crystal	symmetry	system	experiment	theory	remark	result
BiVNbTi	I4/mmm	-	-	r2SCAN	-	mean atomic volume 18.2 A^3/atom
Ni3Co2Ti3	P-62m	-	-	r2SCAN	without LO-TO splitting	highest phonon wavenumber at q = 0 (without LO–TO splitting) 297 1/cm
Sn4Sr2Te5S	C2/m	-	-	LDA	-	formation energy from the elements -0.85 eV/atom
PbB2O3F2	P31m	-	-	r2SCAN+rVV10	-	computed band gap 5.91 eV
CuYOTe	P4/nmm	-	-	PBEsol	-	K0 84 GPa
Sc2TeS	R3m	+1% biaxial strain in the (11-20) plane	-	r2SCAN	-	computed band gap 0.00 eV
Cs2AgAuTe2	P-6m2	-1% uniaxial strain along [0001]	-	PBEsol	-	strain-induced change in total energy 0.348 meV per atom; axial stress under uniaxial loading (tensile positive) -0.314 GPa
VGeAs	I4mm	on the lattice of NbGeAs	-	HSE06	doubtful: the run may have ended in a false, metastable or unconverged electronic or spin state; without LO-TO splitting	highest phonon wavenumber at q = 0 (without LO–TO splitting) 230 1/cm
Hf3BN2	Immm	-	-	HSE03	-	computed band gap 0.00 eV
Hf4AsSnN2	P-6m2	-	-	LDA	-	computed band gap 0.00 eV
HfY2C3	I4/mmm	-	-	MACE-MPA-0 (machine-learned potential)	-	Voigt–Reuss–Hill shear modulus 73.88 GPa; VRH-averaged elastic modulus E 187.7 GPa; elastic stiffness constant C11 243.5 GPa; elastic stiffness constant C12 73.85 GPa; elastic stiffness constant C13 90.33 GPa; elastic stiffness constant C33 231.1 GPa
ScTl2InCl6	R3	-	-	HSE06	-	computed band gap 3.68 eV
RhTiAs	F-43m	-	-	PBEsol	-	computed band gap 0.82 eV
Zn3CuTe4	P-43m	+2% biaxial strain in the (110) plane	-	MACE-MPA-0 (machine-learned potential)	-	lowest Γ-point phonon frequency excluding acoustic modes (imaginary reported as negative) 52.85 1/cm
CsGeI3	R3m	-	volume = 42.79 Å³/atom (293 K, diffraction)	HSE06	-	mean atomic volume 45.2 A^3/atom
Cu2Pt3Ba	P6/mmm	-	-	HSE06	-	mean atomic volume 18.2 A^3/atom
Mg5SeS2Te2	Imm2	-	-	PET-MAD-S 1.6 (machine-learned potential)	-	formation energy from the elements -1.37 eV/atom
In4Zn4Sr3Ba	Pm	-	-	PBEsol	-	K0 40 GPa
Sn2Zr4CN	P-3m1	-	-	PBEsol	-	elastic stiffness constant C33 255.5 GPa; elastic stiffness constant C44 99.88 GPa; Poisson's ratio from the Hill-averaged bulk and shear moduli 0.260; polycrystalline longitudinal sound velocity 5.829 km/s; S-wave velocity of the polycrystalline material 3.320 km/s; Debye temperature derived from elastic moduli 425.4 K
Ga2TeSe2	Cm	-	-	vdW-DF2	-	formation energy from the elements -0.37 eV/atom
MnCr2	Cmcm	+0.8% biaxial strain in the (010) plane	-	HSE06	-	average DOS within approximately ±0.2 eV of the Fermi level 0.689 states/eV per atom; strain-induced change in total energy 2.351 meV per atom; mean in-plane stress (negative in compression) 4.335 GPa
CoAuTe2	P63/mmc	-	-	PBEsol	-	computed band gap 0.00 eV
BaSr2FeO5	Immm	-	-	r2SCAN	-	mean atomic volume 14.8 A^3/atom
Ge5Sn	P3m1	-	-	HSE06	-	average DOS within approximately ±0.2 eV of the Fermi level 0.011 states/eV per atom
InAl2NAs2	P3m1	-	-	PET-OMat-S (machine-learned potential)	-	K0 75 GPa
Sr3Ca5As4	C2	+2.25% shear strain between [010] and [001]	-	PBEsol	without LO-TO splitting	highest phonon wavenumber at q = 0 (without LO–TO splitting) 219 1/cm
InTl3Ba4As4	Cm	-	-	r2SCAN+D4	-	hole eff. mass (directional harmonic avg.) 0.502 m₀
In4PtNiCa2	Amm2	-	-	PBEsol	-	average DOS within approximately ±0.2 eV of the Fermi level 0.421 states/eV per atom; Voigt–Reuss–Hill shear modulus 33.20 GPa; VRH-averaged elastic modulus E 86.16 GPa; Poisson's ratio from the Hill-averaged bulk and shear moduli 0.298; polycrystalline longitudinal sound velocity 3.877 km/s; S-wave velocity of the polycrystalline material 2.081 km/s
La2RhGe	Amm2	-	-	HISS	-	mean atomic volume 25.4 A^3/atom
Au2VNb	P4/mmm	-	-	LDA	-	average DOS within approximately ±0.2 eV of the Fermi level 1.179 states/eV per atom; mean magnitude of the group velocity on the Fermi surface 3.409 10⁵ m/s
BaPdAlSi2	I4mm	-	-	HSE06	without LO-TO splitting	highest phonon wavenumber at q = 0 (without LO–TO splitting) 309 1/cm
Sn4S6TeSe	Pm	-	-	PET-OMat-S (machine-learned potential)	doubtful: it includes the strain energy of another functional's geometry	energy relative to the composition-weighted average of Sn2S3Se and Sn2S3Te in their Pmn21 forms 0.952 meV per atom